Calculated properties

compound & space group & case & experiment & theory & remark & volume [Å³ per atom] \\
\hline
NiSc$_{2}$Zn & No. 123 & - & - & HSE & - & 17.3 \\
GaAl3Sb4 & Pm & - & - & PET-OMAD-S (machine-learned potential) & - & 29.0 \\
MgS$_{2}$ & No. 58 & - & - & HSE & - & 19.3 \\
NaFeS3 & R-3 & +1% biaxial strain in the (0001) plane & - & GGA-PBEsol & - & 18.8 \\
Gd$_{3}$OSc & No. 221 & (001) biaxial strain, ε = +2.4% & - & GGA-PBEsol & not the ground state & 23.1 \\
SrOs2O6 & P-31m & - & - & SevenNet-l3i5 (machine-learned potential) & - & 14.4 \\
AlMnRuW & No. 216 & - & - & LDA & - & 12.9 \\
MgNaO$_{4}$Sb & No. 82 & at p = 20 GPa & - & HSE & - & 11.4 \\
Pd$_{10}$TaV & No. 12 & - & - & GGA-PBEsol & - & 14.6 \\
ordered CdBeS$_{1.5}$Se$_{0.5}$ & No. 160 & - & - & r²SCAN+rVV10 & - & 20.1 \\
BeNaSb & No. 194 & - & volume = 23.10 Å³/atom (diffraction) & MS2 & - & 22.8 \\
TiRe3S5Te3 & P3m1 & - & - & HSE06+D3(BJ) & - & 18.9 \\
MgAs2 & I4122 & - & - & PET-OMAD-S (machine-learned potential) & - & 23.7 \\
CdSnSiO5 & C2/c & -2.4% uniaxial strain along [001] & - & r²SCAN & - & 12.0 \\
MgBiAsO4 & Cm & - & - & r²SCAN+D3(BJ)-ATM & - & 14.0 \\
As$_{2}$Ga$_{2}$P$_{2}$SiZn & No. 42 & - & - & GGA-PBEsol & - & 20.6 \\
Nb5Cr & Cmmm & - & - & PET-OMat-S (machine-learned potential) & - & 17.3 \\
ordered ZnGa$_{0.5}$Al$_{1.5}$O$_{4}$ & No. 166 & (0001) biaxial strain, ε = -1.2% & - & r²SCAN & - & 9.5 \\
wolframite-type NbO$_{4}$Sc & No. 13 & uniaxial strain ε = -1% along [001] & - & r²SCAN & - & 11.6 \\
CoCuRhTa & No. 216 & - & - & OFR2 & - & 13.1 \\
CuInTe$_{2}$ & No. 122 & - & volume = 29.33 Å³/atom (diffraction) & HSE & - & 30.6 \\
kesterite AgCuSe$_{4}$SnZn & - & - & - & GGA-PBEsol & - & 24.1 \\
RhIn2 & Fm-3m & - & - & r²SCAN & - & 21.0 \\
Ge$_{2}$Hf & No. 180 & - & Ge2Hf (Cmcm): volume = 18.03 Å³/atom (diffraction) & LDA & - & 16.8 \\